Calculated properties

HSEsol run on ordered Ge1.5Si1.5N4 (space group Pm, No. 6) finished: computed smallest direct gap = 4.665 eV
GW (G0W0 from PBE) run on rock-salt strontium telluride (space group Fm-3m, No. 225) finished: computed smallest direct gap = 3.542 eV; vs expt.: smallest direct gap = 3.6 eV (optical spectroscopy)